## HfPd5 in C2/m
r²SCAN+rVV10 results
compression modulus: 197 GPa

## K3YSi2O7 in P63/mmc
r2SCAN results
cell volume per atom: 15.7 Å³/atom

## Cu8Ge3 in C2/m, no. 12
r²SCAN+rVV10 results
degree of elongation of the equilibrium particle shape: 1.08
ECS flatness: 1.06
fraction of the Wulff shape covered by the predominant {hkl} family: 38 %
area-averaged γ of the equilibrium crystal shape (ECS): 1.212 J/m^2
5 nm particle formation energy: 0.170 eV per atom
sphericity of the Wulff shape: 0.92

## MgAl2GeN4 in I-42m, interstitial C
the study of a defect (r²SCAN, against HSE06's band edges) results
defect formation energy for a midgap Fermi level, minimized over the allowed atomic chemical potentials: 5.30 eV
interstitial E_f at EF = Eg/2 (elemental chemical potential): 5.22 eV

## RuSeS in P2_13, no. 198
HSE06+D3 results
cell volume per atom: 15.5 Å³/atom

## Mo2ThGe2C in P4/mmm, no. 123
r2SCAN results
formation energy per atom: -0.45 eV per atom

## spinel cobalt(II) chromite
r²SCAN+U results
compression modulus: 198 GPa
observed: bulk modulus = 209 GPa (powder, synchrotron XRD in diamond anvil cell)

## Zr4O5N2 in I4cm, no. 108
HSE06 results
formation energy per atom: -3.00 eV per atom

## SrLa2Sc2O7 in I4/mmm
HSE06 results
magnetization M: 0.00 μB/atom

## SnSi2O6 in C2/c, no. 15, Co in an interstitial position (Co_i)
the study of a defect (r²SCAN, against HSE06's band edges) results
defect formation energy for a midgap Fermi level, minimized over the allowed atomic chemical potentials: 0.09 eV
interstitial E_f at EF = Eg/2 (elemental chemical potential): 0.09 eV

## double perovskite MoCaBa2O6
r²SCAN+rVV10 results
formation energy per atom: -3.02 eV per atom

## YGe64 in P-43m, interstitial He
r2SCAN results
He binding energy (one added atom): -0.81 eV
V(host + one He atom) − V(host): 4.7 Å³
M_tot(host cell + one He atom) − M_tot(host cell): 0.00 Bohr magnetons